CeNi3 (P63/mmc): calculated and measured properties

Volume. Calculations give 14.15 Å³/atom with r2SCAN. Measurements give 14.67 Å³/atom (diffraction) and 14.80 Å³/atom (diffraction).